First-principles data

monoclinic TaHfO3N in P21 by r2SCAN shifted to the HSE06 gap → long-wavelength refractive index 2.36, optical dielectric constant 5.56, real part of the complex refractive index at 589 nm 2.43, birefringence Δn at long wavelengths 0.095, birefringence at a wavelength of 589 nm 0.110, Abbe number Vd 27
monoclinic C12H12N2O2 in P21/c by r2SCAN+rVV10 shifted to the HSE06 gap → long-wavelength refractive index 1.77, optical dielectric constant 3.13, real part of the complex refractive index at 589 nm 1.80, birefringence Δn at long wavelengths 0.244, birefringence at a wavelength of 589 nm 0.270, Abbe number Vd 30
monoclinic CaMoF6 (calcium molybdenum fluoride) in C2/m by r2SCAN+U shifted to the HSE06 gap → long-wavelength refractive index 1.47, optical dielectric constant 2.16, real part of the complex refractive index at 589 nm 1.48, birefringence Δn at long wavelengths 0.028, birefringence at a wavelength of 589 nm 0.033, optical absorption edge at 1 μm⁻¹ (direct transitions only) 4.60 eV
SrMoO4 in C2/m by r2SCAN shifted to the HSE06 gap → long-wavelength refractive index 1.79, optical dielectric constant 3.19, real part of the complex refractive index at 589 nm 1.82, birefringence Δn at long wavelengths 0.044, birefringence at a wavelength of 589 nm 0.047, Abbe number Vd 33 [measured: SrMoO4 (scheelite, I41/a): refractive index = 1.94 (single crystal)]
Ba2BN2H in Pnma by r2SCAN shifted to the HSE06 gap → long-wavelength refractive index 1.99, optical dielectric constant 3.98, real part of the complex refractive index at 589 nm 2.07, birefringence Δn at long wavelengths 0.135, birefringence at a wavelength of 589 nm 0.162, Abbe number Vd 17
rhombohedral germanium monosulfide in R3m by r2SCAN+rVV10 shifted to the HSE06 gap → long-wavelength refractive index 4.31, optical dielectric constant 18.5, real part of the complex refractive index at 589 nm 4.85, birefringence Δn at long wavelengths 0.047, birefringence at a wavelength of 589 nm 0.845, optical absorption edge at 1 μm⁻¹ (direct transitions only) 0.77 eV [measured: GeS (Pnma): refractive index = 3.48 (at 589 nm), electronic permittivity = 14.8 (along c)]
trigonal ordered Mg0.5Hg0.5Se in P3m1 by r2SCAN+rVV10 shifted to the HSE06 gap → long-wavelength refractive index 2.57, optical dielectric constant 6.62, real part of the complex refractive index at 589 nm 2.70, birefringence Δn at long wavelengths 0.070, birefringence at a wavelength of 589 nm 0.049, optical absorption edge at 1 μm⁻¹ (direct transitions only) 1.17 eV
InVMo2O8 in P-3m1 by r2SCAN+U shifted to the HSE06 gap → long-wavelength refractive index 2.05, optical dielectric constant 4.19, real part of the complex refractive index at 589 nm 2.13, birefringence Δn at long wavelengths 0.014, birefringence at a wavelength of 589 nm 0.037, Abbe number Vd 16
Rb2BaCdAs2 in Pmc21 by r2SCAN+rVV10 shifted to the HSE06 gap → long-wavelength refractive index 2.96, optical dielectric constant 8.77, real part of the complex refractive index at 589 nm 3.49, birefringence Δn at long wavelengths 0.151, birefringence at a wavelength of 589 nm 0.347, optical absorption edge at 1 μm⁻¹ (direct transitions only) 0.90 eV
rhombohedral Ni2CaTeO6 in R3 by r2SCAN+U shifted to the HSE06 gap → long-wavelength refractive index 1.96, optical dielectric constant 3.84, real part of the complex refractive index at 589 nm 2.00, birefringence Δn at long wavelengths 0.016, birefringence at a wavelength of 589 nm 0.016, Abbe number Vd 31
triclinic SrPb2CrF8 (strontium lead chromium fluoride) in P-1 by r2SCAN+U shifted to the HSE06 gap → long-wavelength refractive index 1.66, optical dielectric constant 2.76, real part of the complex refractive index at 589 nm 1.68, birefringence Δn at long wavelengths 0.009, birefringence at a wavelength of 589 nm 0.009, Abbe number Vd 42
cesium silver bismuth chloride double perovskite in Fm-3m by r2SCAN+rVV10 shifted to the HSE06 gap → long-wavelength refractive index 1.98, optical dielectric constant 3.91, real part of the complex refractive index at 589 nm 2.07, Abbe number Vd 14, optical absorption edge at 1 μm⁻¹ (direct transitions only) 3.83 eV, computed onset energy in excess of the band gap Eg 1.08 eV
orthorhombic C12H16N6Zn in Fddd by r2SCAN+rVV10 shifted to the HSE06 gap → long-wavelength refractive index 1.77, optical dielectric constant 3.14, real part of the complex refractive index at 589 nm 1.82, birefringence Δn at long wavelengths 0.425, birefringence at a wavelength of 589 nm 0.470, Abbe number Vd 21
rhombohedral Mg2In2S5 (magnesium indium sulfide) in R3m by r2SCAN+rVV10 shifted to the HSE06 gap → long-wavelength refractive index 2.36, optical dielectric constant 5.59, real part of the complex refractive index at 589 nm 2.61, birefringence Δn at long wavelengths 0.048, birefringence at a wavelength of 589 nm 0.125, optical absorption edge at 1 μm⁻¹ (direct transitions only) 2.24 eV
TlPt2S3 in R-3m by r2SCAN+rVV10 shifted to the HSE06 gap → long-wavelength refractive index 3.45, optical dielectric constant 11.9, real part of the complex refractive index at 589 nm 5.08, birefringence Δn at long wavelengths 0.251, birefringence at a wavelength of 589 nm 0.775, optical absorption edge at 1 μm⁻¹ (direct transitions only) 1.61 eV
triclinic MgV2O4 (magnesium vanadium oxide) in P-1 by r2SCAN+U shifted to the HSE06 gap → long-wavelength refractive index 2.06, optical dielectric constant 4.25, real part of the complex refractive index at 589 nm 2.16, birefringence Δn at long wavelengths 0.336, birefringence at a wavelength of 589 nm 0.465, optical absorption edge at 1 μm⁻¹ (direct transitions only) 2.84 eV
tetragonal ordered Cs0.5K0.5NaS in P4mm by r2SCAN+rVV10 shifted to the HSE06 gap → long-wavelength refractive index 1.89, optical dielectric constant 3.56, real part of the complex refractive index at 589 nm 1.96, birefringence Δn at long wavelengths 0.024, birefringence at a wavelength of 589 nm 0.027, Abbe number Vd 17
rhombohedral yttrium(III) bromide in R-3 by r2SCAN+rVV10 shifted to the HSE06 gap → long-wavelength refractive index 1.86, optical dielectric constant 3.47, real part of the complex refractive index at 589 nm 1.91, birefringence Δn at long wavelengths 0.026, birefringence at a wavelength of 589 nm 0.029, Abbe number Vd 27
triclinic Li2FeW2O8 (lithium iron tungsten oxide) in P-1 by r2SCAN+U shifted to the HSE06 gap → long-wavelength refractive index 2.18, optical dielectric constant 4.74, real part of the complex refractive index at 589 nm 2.26, birefringence Δn at long wavelengths 0.101, birefringence at a wavelength of 589 nm 0.114, optical absorption edge at 1 μm⁻¹ (direct transitions only) 2.85 eV
KFeMo2O8 in P-3m1 by r2SCAN+U shifted to the HSE06 gap → long-wavelength refractive index 1.93, optical dielectric constant 3.72, real part of the complex refractive index at 589 nm 1.99, birefringence Δn at long wavelengths 0.020, birefringence at a wavelength of 589 nm 0.016, Abbe number Vd 20
SmTaO4 in P2/c by r2SCAN shifted to the HSE06 gap → long-wavelength refractive index 2.04, optical dielectric constant 4.15, real part of the complex refractive index at 589 nm 2.07, birefringence Δn at long wavelengths 0.119, birefringence at a wavelength of 589 nm 0.129, Abbe number Vd 43
monoclinic Ca6Co3FeO12 (calcium cobalt iron oxide) in C2 by r2SCAN+U shifted to the HSE06 gap → long-wavelength refractive index 2.11, optical dielectric constant 4.44, real part of the complex refractive index at 589 nm 2.20, birefringence Δn at long wavelengths 0.197, birefringence at a wavelength of 589 nm 0.262, optical absorption edge at 1 μm⁻¹ (direct transitions only) 2.82 eV
monoclinic C8H7NO6 in P21/m by r2SCAN+rVV10 shifted to the HSE06 gap → long-wavelength refractive index 1.69, optical dielectric constant 2.87, real part of the complex refractive index at 589 nm 1.72, birefringence Δn at long wavelengths 0.393, birefringence at a wavelength of 589 nm 0.424, Abbe number Vd 31
tetragonal ZnLaPO in P4/nmm by r2SCAN shifted to the HSE06 gap → long-wavelength refractive index 2.82, optical dielectric constant 7.95, real part of the complex refractive index at 589 nm 3.08, birefringence Δn at long wavelengths 0.186, birefringence at a wavelength of 589 nm 0.276, optical absorption edge at 1 μm⁻¹ (direct transitions only) 2.65 eV